NaLaRu2O6 in Amm2, no. 38, +1% biaxial strain in the (001) plane / DFT (PBE) / net magnetic moment μ 0.14 μ_B/atom
WC-type NbN / PET-OMat-S (machine-learned potential) / total energy with respect to the P63/mmc structure -73.75 meV atom⁻¹
ZrPtS4 in P2/m, no. 10, -4.5% uniaxial strain along [010], other dimensions held / PBE0@PBE / computed Eg (direct) 2.183 eV
rock-salt ZrN in Fm-3m, no. 225 / vdW-DF-cx / average DOS within approximately ±0.2 eV of the Fermi level 0.324 states/eV per atom / mean Fermi velocity ⟨vF⟩ 10.50 10⁵ m/s / Hill shear modulus 157.6 GPa / Hill-averaged Young's modulus 396.1 GPa / elastic stiffness c11 589.0 GPa / elastic stiffness c12 112.8 GPa; vs expt.: shear modulus = 159 GPa (NaCl type), Young's modulus = 510 GPa (fcc), C11 = 471 GPa (rock salt), C12 = 88 GPa (rock salt)
ordered Hf0.25Zr0.5Ti0.25Se2 in P2/m, no. 10, +1% biaxial strain in the (100) plane, other dimensions held / r²SCAN+D3(BJ) / average nearest-neighbour interatomic distance 2.634 angstrom / shortest bond length from Zr to its first coordination sphere 2.670 angstrom / first-shell Zr bond distance (max.) 2.706 angstrom
Sr2TiNbO6 in P4/mmm, no. 123 / rev-vdW-DF2 / computed bandgap energy 0.00 eV
K3BaSe2I in P4/mmm / PET-OMat-S (machine-learned potential) / Hill shear modulus 7.74 GPa / Hill-averaged Young's modulus 20.41 GPa / elastic stiffness c11 40.85 GPa / elastic stiffness c12 9.53 GPa / elastic stiffness c13 5.41 GPa / elastic stiffness c33 46.12 GPa
Al4P3As in I-42m / DFT (PBEsol) / incompressibility 83 GPa
Bi4PO4Br in C2/m, no. 12 / PBE+D3(BJ) / formation energy -0.81 eV/atom
B1 AgBr, started as rocksalt / r²SCAN+D3(BJ)+SOC / incompressibility 49 GPa; vs expt.: bulk modulus = 40.5 GPa (300 K)
ordered Hf0.5Zr0.5O2 in P-4m2, no. 115 / r2SCAN meta-GGA / electron band mass 0.89 m0
monoclinic GaAlO3, +2.4% biaxial strain in the (010) plane / MACE-MPA-0+D3(BJ) (machine-learned potential) (remark: without LO-TO splitting) / highest phonon wavenumber at q = 0 (without LO–TO splitting) 733 1/cm
Cs4SnWCl12 in P4/mmm / PET-MAD-S 1.6 (machine-learned potential) / average volume per atom 30.8 Å³ per atom
SbNiS3 in C2/m, no. 12, at 1.5 GPa / rVV10 / first-shell S bond distance (max.) 2.564 angstrom / (V − V0)/V0 -2.340 %
antifluorite Li2Te in Fm-3m, no. 225 / GW (G0W0@LDA) / computed bandgap energy 3.73 eV
ZrW2VSi4 in Pm, no. 6 / DFT (PBEsol) / average volume per atom 14.5 Å³ per atom